| Crystal | Space group | System | Method | Remark | Calculated band gap [eV] | measured |
|---|---|---|---|---|---|---|
| ZrSe₃ | P2₁/m | - | HSEsol | - | 1.0 | optical gap = 1.25 eV (ZrSe3 type) |
| CsLu₇S₁₁ | Cmce | cell and ions relaxed in r2SCAN+rVV10 | PBE0 | - | 3.5 | - |
| chalcopyrite AgFeSe₂ | - | based on the r2SCAN crystal structure | r2SCAN0 | - | 2.7 | band gap = 0.23 eV (chalcopyrite) |
| ThOSe | P4/nmm | - | HSEsol | - | 1.4 | band gap = 1.65 eV (single crystal, single-crystal optical absorption) |
| fluorite ThO₂ | - | based on the r2SCAN crystal structure | HSE06 hybrid DFT | - | 6.1 | band gap = 5.4 eV (fluorite (cubic), single crystal, spectroscopic ellipsometry) |
| Li2WO3(TeO3) | P21/c | on the r2SCAN structure | DD-RSH-CAM with spin-orbit coupling | - | 6.1 | - |
| Ag₂In₂GeSe₆ | Cc | - | r2SCAN0 | - | 2.4 | band gap = 1.55 eV (300 K, optical absorption edge) |
| Nd2Te3 | Pnma | on the r2SCAN+rVV10 structure | G₀W₀@HSE06 | 4f levels left out | 0.8 | Nd2Te3 (Th3P4 type, I-43d): band gap = 0.6 eV |
| BiCu₃S₃ | P2₁2₁2₁ | - | HSEsol | - | 1.7 | optical gap = 1.2 eV (direct forbidden Tauc fit, optical absorption) |
| Ba2ZnV2O8 | P21/c | - | HSEsol | - | 5.3 | - |
| Na₂In₂GeSe₆ | Cc | cell and ions relaxed in r2SCAN+rVV10 | PBEsol with ACBN0's U's | - | 2.1 | band gap = 2.47 eV (monoclinic) |
| zincblende AlP | F4̄3m | based on the r2SCAN crystal structure | DD-RSH-CAM | - | 2.5 | band gap = 2.5 eV (4 K, excitonic edge of the indirect gap) |
| δ-Y₂S₃ | - | - | PBE0 | - | 3.1 | band gap = 2.58 eV (monoclinic) |
| mixed-valence perovskite CsAuI₃ | - | cell and ions relaxed in r2SCAN+rVV10 | G₀W₀@r2SCAN, plus r2SCAN's shift by spin-orbit coupling | - | 0.8 | band gap = 1.06 eV (powder, optical absorption edge) |
| Tl₆SI₄ | P4/mnc | cell and ions relaxed in r2SCAN+rVV10 | TASK | - | 3.0 | band gap = 2.04 eV (direct) |
| LBO (LiB₃O₅) | Pna2₁ | based on the r2SCAN crystal structure | HISS | - | 9.4 | optical gap = 8.0 eV (single crystal, absorption edge at 155 nm) |